First-principles data

Q: What does r²SCAN give for RuTiSr2O6 (P4/mmm, tetragonal) (+2.4% biaxial strain in the (001) plane, other dimensions held) (remark: doubtful)?
A: The DOS spin polarization near EF is -89.74 % and the highest spin magnetic moment among all atomic sites is 1.439 Bohr magnetons.

Task: estimate the PBE result for SnGeO4 (Pmn21) (+3.38% shear strain between [001] and [100]).
Answer: mean nearest-neighbor separation 1.956 angstrom, shortest Sn–X distance (X in the first shell) 2.035 angstrom and maximum first-shell Sn–neighbour separation r_max 2.108 angstrom

Task: estimate the PBEsol result for Nd2HgGeO6 (P4/mmm).
Answer: cell volume per atom 13.2 Å³/atom

Q: What does PBE+D3(BJ) give for Mo3TaS6Se2 (Pm, monoclinic) (-1% biaxial strain in the (001) plane)?
A: The strain energy per atom is 3.171 meV/atom and the mean in-plane normal stress in the tension-positive convention is -2.581 GPa.

Q: What does r²SCAN give for Ni3PtRu3Fe (P-4m2, tetragonal) (remark: doubtful: it includes the strain energy of another functional's geometry)?
A: The formation energy per atom is 0.08 eV atom⁻¹.

Q: What does optB88-vdW give for GaB5N5P (P3m1)?
A: The calculated band gap Eg is 0.00 eV.

Q: What does PET-OMat-S (machine-learned potential) give for Ta3Hf4 (Imm2, orthorhombic) (at 3 GPa)?
A: The cell volume per atom is 20.2 Å³/atom.

Task: estimate the PBE result for CuRh (P-6m2, hexagonal).
Answer: formation energy per atom 0.09 eV atom⁻¹

Task: estimate the PBE result for Ta2SeS (P-6m2).
Answer: cell volume per atom 16.5 Å³/atom

Experiment gives SnO2 (P42/mnm) a volume of 11.97 Å³/atom (diffraction).
Q: What does LDA give for rutile SnO2 (P42/mnm)?
A: The cell volume per atom is 12.0 Å³/atom.

Experimentally, SnCdO3 (perovskite type, Pnma) has a density of 7.615 g/cm³ (X-ray cell volume).
Task: estimate the PBEsol result for SnCdO3 (Cm, monoclinic).
Answer: lattice parameter along the a axis 14.06 angstrom, length of lattice vector b 3.220 angstrom, length of lattice vector c 5.544 angstrom, calculated density 7.388 g cm⁻³, mean nearest-neighbor separation 2.090 angstrom and interaxial angle β in the conventional cell 91.02 degrees

Task: estimate the PBEsol result for ordered SrHf0.5Ti0.5O3 (Amm2, orthorhombic).
Answer: cell volume per atom 12.9 Å³/atom

Q: What does PET-MAD-S 1.6 (machine-learned potential) give for Co3RuSi8 (R-3m, rhombohedral) (at 4 GPa)?
A: The cell volume per atom is 12.8 Å³/atom.

Task: estimate the SevenNet-l3i5 (machine-learned potential) result for CoNbZrLi (Pmm2, orthorhombic) (remark: doubtful: it relaxed to a cell whose proportions differ from the given one's by over 8%).
Answer: cell volume per atom 16.7 Å³/atom

Measurements on Si0.5Ge0.5 (diamond-type random alloy, Fd-3m) find a highest zone-centre phonon of 490 cm⁻¹ (film, 300 K, Raman scattering).
Q: What does GFN1-xTB (tight binding) give for ordered Si0.5Ge0.5 (Pmma, orthorhombic) (at 6 GPa) (remark: without LO-TO splitting)?
A: The highest-frequency Γ mode without LO–TO splitting is 490 cm⁻¹.

Q: What does PET-MAD-S 1.6 (machine-learned potential) give for Sc4InN5 (R-3m)?
A: The cell volume per atom is 11.5 Å³/atom.

Task: estimate the PBEsol result for Ti2PbSrO6 (P4/mmm, tetragonal) (-2% biaxial strain in the (001) plane) (remark: doubtful).
Answer: electron band mass 0.57 mₑ

Q: What does MACE-MPA-0 (machine-learned potential) give for Ca2Mg2OF6 (Pmmn) (+1% biaxial strain in the (001) plane)?
A: The strain energy per atom is 1.135 meV/atom and the mean in-plane normal stress in the tension-positive convention is 1.375 GPa.

Task: estimate the Stillinger-Weber (force field) result for ordered ZnSe0.5Te0.5 (R3m, rhombohedral) (+1% biaxial strain in the (0001) plane).
Answer: strain energy per atom 2.374 meV/atom and mean in-plane normal stress in the tension-positive convention 1.440 GPa

When InSb (F-43m) is measured, the band gap is 0.17 eV (zincblende, 300 K).
Q: What does r²SCAN give for InSb (remark: doubtful: the gap is so narrow that the bands may be crossed or inverted)?
A: The calculated smallest valence-to-conduction band gap at the same k-point is 0.026 eV.

Q: What does WC give for InGaAl4P6 (C222) (+1.5% uniaxial strain along [010], other dimensions held)?
A: The directionally averaged hole effective mass (harmonic mean) is 0.291 mₑ.

Q: What does vdW-DF-cx give for Pt3W (I4/mmm, tetragonal)?
A: The average DOS within approximately ±0.2 eV of the Fermi level is 0.719 states/eV per atom and the mean Fermi speed is 4.112 10⁵ m/s.

Task: estimate the PET-OMat-S (machine-learned potential) result for GeSi5C5Sn (P3m1, trigonal) (+1% biaxial strain in the (0001) plane).
Answer: cell volume per atom 13.0 Å³/atom

Task: estimate the PBE+D3(BJ) result for ordered In0.5Ga0.5S0.25Se0.75 (P3m1, trigonal).
Answer: electron band mass 0.10 mₑ

Task: estimate the PET-MAD-S 1.6 (machine-learned potential) result for ordered In0.25Al0.75N (P3m1, trigonal).
Answer: cell volume per atom 11.6 Å³/atom

In the lab, Pb2Sb2O7 (Fd-3m) shows a = 10.4 Å (cubic E8_1).
Task: estimate the PBE result for Pb2Sb2O7 (Fd-3m).
Answer: calculated density 7.990 g cm⁻³, mean nearest-neighbor separation 2.135 angstrom, lattice parameter along the a axis 10.86 angstrom and avg. NN distance at the Sb site (6 neighbors) 2.053 angstrom

Task: estimate the LDA result for VWSe4 (Cmmm, orthorhombic) (remark: doubtful: it includes the strain energy of another functional's geometry).
Answer: formation energy per atom -0.30 eV atom⁻¹

Task: estimate the PBE result for Al2CuCo (P4/mmm, tetragonal) (at 8 GPa).
Answer: calculated band gap Eg 0.00 eV

As measured, unstrained MnO2 (P42/mnm) has a volume of 9.30 Å³/atom (diffraction).
Q: What does PBE give for MnO2 (P42nm, tetragonal) (-0.5% uniaxial strain along [110])?
A: The cell volume per atom is 9.4 Å³/atom.

Task: estimate the r²SCAN+rVV10 result for ZnAlInO4 (R3m, rhombohedral) (remark: doubtful: it includes the strain energy of another functional's geometry).
Answer: formation energy per atom -2.38 eV atom⁻¹

Task: estimate the HSE06@PBE result for ordered Ge0.75Si0.25O2 (C2, monoclinic) (+2% biaxial strain in the (001) plane).
Answer: calculated smallest valence-to-conduction band gap at the same k-point 5.735 eV

Q: What does PBE give for Ni2CoRuSi8 (P4mm, tetragonal)?
A: The cell volume per atom is 13.6 Å³/atom.